Computed values

Within vdW-DF3-opt1, V4C3 [C2/m] is found to have a cell volume per atom of 9.8 Å3/atom.

Within HSE06, NbVN2 [Pmm2] (2/2 SL) is found to have a formation energy from the elements of -1.22 eV/atom.

Within HSE06, Zr4GaN2S [P-6m2] is found to have a cell volume per atom of 15.3 Å3/atom.

Within SevenNet-l3i5 (machine-learned potential), SrMn2NAs [Cmcm] is found to have a wavenumber of the lowest-lying optical phonon at the Brillouin zone centre (negative if imaginary) of 62.46 cm-1.

HgAs2 [Pna2_1] was studied in PBEsol, where its cell volume per atom equals 27.0 Å3/atom.

Cu2GeS2Te [Imm2] (at 12 GPa) was studied in BEEF-vdW, where its cell volume per atom equals 19.1 Å3/atom.

V2SiMoC4 [P3m1] (-1.5% biaxial strain parallel to (0001)) was studied in BLYP, where its near-Fermi-level density of states (DOS, window half-width ≈ 0.2 eV) equals 0.592 states/eV per atom, its strain-induced change in total energy equals 4.581 meV/atom and its average in-plane stress (tensile positive) equals -3.928 GPa.

In2Ga3AlN6 [P3m1] was studied in GFN1-xTB (tight binding), where its elastic tensor component C44 equals 32.73 GPa, its VRH Poisson's ratio equals 0.304, its calculated Vickers hardness (empirical relation) equals 6.143 GPa, its longitudinal wave speed cL in a polycrystal equals 5.188 km s⁻¹, its transverse elastic wave velocity in the polycrystal equals 2.752 km s⁻¹ and its Debye temperature from elastic constants equals 378.4 K.

Mg3NSb [Pm-3m] (P = 6 GPa) was studied in HSE06, where its calculated minimum direct energy gap equals 1.528 eV. In experiments on Mg3NSb (Pm-3m), the smallest direct gap is 1.3 eV (film, 295 K, optical absorption onset).

Within BLYP, Ni3N [P6322] (-1.2% biaxial strain in the (10-10) plane) is found to have a near-Fermi-level density of states (DOS, window half-width ≈ 0.2 eV) of 0.575 states/eV per atom.

Within rev-vdW-DF2, NbTeSe4 [C2/c] is found to have a near-Fermi-level density of states (DOS, window half-width ≈ 0.4 eV) of 0.527 states/eV per atom and a highest Γ-point phonon frequency of the simulation cell of 258.4 cm-1.

Within r²SCAN, La2AlPtGe2 [Pc] is found to have a mean Al–neighbor distance (3 nearest neighbors) of 2.493 Å and a mean Pt–neighbor distance (3 nearest neighbors) of 2.510 Å.

Within PBEsol, Nb2FePtSn2 [I-42d] (-1.5% biaxial strain parallel to (100)) is found to have a strain-induced change in total energy of 7.615 meV/atom and an average in-plane stress (tensile positive) of -4.432 GPa.

Ta2BP [P63/mmc] was studied in PET-OMAD-S (machine-learned potential), where its compression modulus equals 216 GPa.

CaTaIr [P4/nmm] (lattice fixed to that of CaHfIr) was studied in HSE06, where its calculated bandgap energy equals 0.00 eV.

ZrSn3O8 [I-42m] was studied in r²SCAN, where its ρ equals 6.959 g/cc, its average nearest-neighbor distance equals 2.013 Å, its unit cell dimension a equals 5.048 Å, its lattice parameter c equals 10.77 Å, its mean Zr–neighbor distance (4 nearest neighbors) equals 2.094 Å and its mean Sn–neighbor distance (4 nearest neighbors) equals 2.014 Å.

Within rMS-RPBEl, ordered AgGe0.5Si0.5Te2 [Fmm2] is found to have a cell volume per atom of 31.0 Å3/atom.

ordered Ga0.5Al0.5P0.5As0.5 [R3m] (-2% strain applied along the [0001] axis) was studied in rSCAN, where its calculated bandgap energy equals 1.49 eV.

LiNbO3-type MgTiO3 was studied in rigid-ion Morse (force field), where its wavenumber of the lowest-lying optical phonon at the Brillouin zone centre (negative if imaginary) equals 210.5 cm-1.

Within optB88-vdW, SrCa2Cd3Se6 [C2] (remark: doubtful: it includes the strain energy of another functional's geometry) is found to have a SrCa5Se6–SrCd5Se6 mixing energy (C2/m endmembers as reference) of 21.00 meV/atom.

Within mBEEF, Sn2GeSi2 [R-3m] (+1.6% biaxial strain in the (0001) plane) is found to have a near-Fermi-level density of states (DOS, window half-width ≈ 0.2 eV) of 0.063 states/eV per atom.

V3MoO6 [R3] was studied in r2SCAN+D3(BJ) (remark: doubtful), where its cell volume per atom equals 10.1 Å3/atom.

Within GAM, RuPt2 [I4/mmm] is found to have a cell volume per atom of 15.3 Å3/atom.

Within r²SCAN, Ta2WVC2 [Pm] is found to have a cell volume per atom of 12.7 Å3/atom.

CaPt3Al2 [P6/mmm] was studied in RPA@r2SCAN, where its formation energy from the elements equals -1.04 eV/atom.

Mg2Cd2BeSe5 [Imm2] was studied in HSE06, where its wavenumber of the lowest-lying optical phonon at the Brillouin zone centre (negative if imaginary) equals 41.22 cm-1.

Mg2PtAg [P4/mmm] was studied in HSE06, where its near-Fermi-level density of states (DOS, window half-width ≈ 0.2 eV) equals 0.293 states/eV per atom and its mean carrier speed at the Fermi energy equals 9.281 10⁵ m/s.

Within HSE06, RbK5P2 [P3m1] (+1.5% biaxial strain in the (0001) plane) is found to have a wavenumber of the lowest-lying optical phonon at the Brillouin zone centre (negative if imaginary) of 48.40 cm-1.

Within HSE06, Mo3Sn [Pm-3n] (on the lattice of Mo3Al) is found to have a near-Fermi-level density of states (DOS, window half-width ≈ 0.2 eV) of 0.414 states/eV per atom.

Within PBEsol, Sn2Si7C [R3m] (-1.5% biaxial strain parallel to (0001)) is found to have a cell volume per atom of 20.0 Å3/atom.

Li2SiSeS2 [Cc] was studied in PBEsol, where its compression modulus equals 35 GPa.

Ca4P2IBr [P2/m] was studied in PET-MAD-S 1.6 (machine-learned potential), where its wavenumber of the lowest-lying optical phonon at the Brillouin zone centre (negative if imaginary) equals 57.05 cm-1.